{"compound": "lithium niobate-type ZnGeO3", "system": "-2.4% biaxial strain in the (11-20) plane", "method": "DFT (PBEsol)", "median energy of the optical transitions [eV]": 9.269, "energy relative to the unstrained cell [meV/atom]": 14.15, "mean in-plane stress, positive in tension [GPa]": -9.961}
{"compound": "Al1 V3 W2", "space_group": "P4/mmm, #123", "method": "HISS+SOC", "density of states within about 0.2 eV of the Fermi level [states/eV per atom]": 0.524}
{"compound": "B1 In3 N2 P2", "space_group": "P3m1, #156", "method": "r²SCAN+D3(BJ)", "density of states within about 0.2 eV of the Fermi level [states/eV per atom]": 0.079}
{"compound": "ErAl2", "space_group": "Fd-3m", "system": "+0.8% biaxial strain in the (001) plane", "method": "DFT (PBEsol)", "volume [Å³/atom]": 19.9}
{"compound": "Ga1 Rh1 V6", "space_group": "Pm-3, #200", "method": "MACE-MPA-0 (machine-learned potential)", "remark": "without LO-TO splitting", "highest zone-center phonon [cm-1]": 178}
{"compound": "Cu2 F6 Mn1", "space_group": "C2/m, #12", "method": "DFT (PBEsol)", "density [g/cm³]": 4.889, "mean distance to the nearest neighbour [Å]": 1.954, "lattice constant a [Å]": 5.015, "lattice constant b [Å]": 8.768, "lattice constant c [Å]": 4.574, "β of the conventional cell [°]": 91.12}
{"compound": "Cu1 Ni1 Sn1", "space_group": "Imma, #74", "system": "at 4.5 GPa", "method": "HSE03", "density of states within about 0.2 eV of the Fermi level [states/eV per atom]": 0.357}
{"compound": "La2AlTe", "space_group": "R-3m", "method": "SevenNet-l3i5 (machine-learned potential)", "remark": "doubtful: it relaxed to a cell whose proportions differ from the given one's by over 8%; without LO-TO splitting", "highest zone-center phonon [cm-1]": 182}
{"compound": "Mo3 S1 Se7 Sn1", "space_group": "P3m1, #156", "method": "rVV10", "computed band gap [eV]": 0.00}
{"compound": "C3 N6 Sc1 Y1", "space_group": "Cm, #8", "method": "mBJ", "median energy of the optical transitions [eV]": 7.267}
{"compound": "HfTiFe3P2", "space_group": "R3m", "method": "DFT (PBEsol)", "formation energy [eV/atom]": -0.80}
{"compound": "Cu1 In1 Te2", "space_group": "I-42d, #122", "system": "-1.5% uniaxial strain along [001]", "experiment": "unstrained Cu1 In1 Te2 (I-42d): band gap 0.95 eV", "method": "HSE06 hybrid DFT", "computed smallest direct gap [eV]": 1.028, "energy relative to the unstrained cell [meV/atom]": 0.841, "uniaxial stress, positive in tension [GPa]": -0.540}
{"compound": "Co2 Cu1 Ni1", "space_group": "I-4m2, #119", "method": "DFT-LDA", "lowest optical phonon at the zone centre (negative if imaginary) [cm⁻¹]": 199.3}
{"compound": "Al2 Ge1 Mn1", "space_group": "Cmcm, #63", "system": "+3% biaxial strain in the (010) plane", "method": "DFT (PBEsol)", "longest distance from Al to its first shell of neighbours [Å]": 2.819, "strain normal to the (010) plane [%]": -5.706}
{"compound": "Fe5 Ge1 Pd6", "space_group": "Immm, #71", "system": "on the lattice of Fe5Ni6Ge", "method": "r2SCAN meta-GGA", "density of states within about 0.4 eV of the Fermi level [states/eV per atom]": 0.483, "spin polarisation near the Fermi level [%]": -47.28, "largest spin moment on one atom [μB]": 2.941}
{"compound": "Br", "space_group": "Cmce", "system": "at 1 GPa", "method": "HSE06+D3", "remark": "doubtful", "electron effective mass [m_e]": 1.58}
{"compound": "Cd1 Hg3 S2 Te2", "space_group": "R3m, #160", "system": "+1% uniaxial strain along [1-100]", "method": "r2SCAN meta-GGA", "energy relative to the unstrained cell [meV/atom]": 0.261, "uniaxial stress, positive in tension [GPa]": 0.346}
{"compound": "Mn2 Rh3 Sb1", "space_group": "P-3m1, #164", "method": "PET-OMat-S (machine-learned potential)", "remark": "without LO-TO splitting", "highest zone-center phonon [cm-1]": 222}
{"compound": "Ni1 Si1", "space_group": "Pmmn, #59", "system": "+3.38% shear strain between [001] and [010]", "experiment": "Ni1 Si1 (Pnma): refractive index 1.541 (at 1549.8 nm, polycrystalline film)", "method": "r²SCAN+rVV10", "reflectance at 589 nm [%]": 52.27, "refractive index at 589 nm": 3.296, "extinction coefficient at 589 nm": 3.027, "refractive index at 193 nm": 1.947, "extinction coefficient at 193 nm": 2.650}
{"compound": "Fe2 Mn1", "space_group": "C2/m, #12", "system": "-1.5% uniaxial strain along [010]", "method": "PET-OMat-S (machine-learned potential)", "volume [Å³/atom]": 11.2}
{"compound": "Al1 Nb1 O4", "space_group": "P2_12_12, #18", "system": "+1% biaxial strain in the (100) plane", "method": "optPBE-vdW", "energy relative to the unstrained cell [meV/atom]": 2.023, "mean in-plane stress, positive in tension [GPa]": 3.331}
{"compound": "Co1 In2", "space_group": "Fddd, #70", "system": "at 10 GPa", "experiment": "Co1 In2 (Fddd) at ambient pressure: volume 18.46 Å³/atom (diffraction)", "method": "HSE06 hybrid DFT", "volume [Å³/atom]": 16.5}
{"compound": "K2N2Cl", "space_group": "C2/m", "system": "+2.25% uniaxial strain along [100]", "method": "DFT-LDA", "density of states within about 0.2 eV of the Fermi level [states/eV per atom]": 0.488, "energy relative to the unstrained cell [meV/atom]": 0.667, "uniaxial stress, positive in tension [GPa]": 0.414}
{"compound": "Co1 Si1 Zr1", "space_group": "Pnma, #62", "system": "+3% biaxial strain in the (100) plane, other dimensions held", "method": "r2SCAN meta-GGA", "density of states within about 0.4 eV of the Fermi level [states/eV per atom]": 0.697, "energy relative to the unstrained cell [meV/atom]": 33.51, "mean in-plane stress, positive in tension [GPa]": 11.34}
{"compound": "Co1 Fe6 Mn2 Ni3", "space_group": "P4mm, #99", "method": "r2SCAN meta-GGA", "remark": "doubtful", "reflectance at 589 nm [%]": 63.16, "refractive index at 589 nm": 3.039, "extinction coefficient at 589 nm": 4.085, "refractive index at 193 nm": 1.015, "extinction coefficient at 193 nm": 2.007}
{"compound": "NbC", "space_group": "F-43m", "experiment": "NbC (Fm-3m): formation enthalpy -0.72782 eV/atom (298 K)", "method": "HSE06 hybrid DFT", "formation energy [eV/atom]": -0.08}
{"compound": "P1 Pb1", "space_group": "R-3m, #166", "method": "r²SCAN+rVV10", "density of states within about 0.2 eV of the Fermi level [states/eV per atom]": 0.240, "mean Fermi velocity [10⁵ m/s]": 7.201}
{"compound": "Hf3 O9 Pb2 Sr1", "space_group": "Cmmm, #65", "method": "DFT (PBEsol)", "volume [Å³/atom]": 13.9}
{"compound": "Al2 Ca1 Pt1", "space_group": "Cmcm, #63", "system": "on the lattice of BaPtAl2", "method": "HSEsol", "density of states within about 0.2 eV of the Fermi level [states/eV per atom]": 0.399}
{"compound": "Bi2 K2 Mg1 Rb2", "space_group": "R-3m, #166", "method": "MACE-MPA-0 (machine-learned potential)", "volume [Å³/atom]": 50.6}
{"compound": "Pb3Sn2CdTe6", "space_group": "C2/m", "method": "r2SCAN meta-GGA", "formation energy [eV/atom]": -0.40}
{"compound": "CrAuPd6", "space_group": "P4/mmm", "method": "MACE-MPA-0 (machine-learned potential)", "remark": "not the ground state", "bulk modulus [GPa]": 144}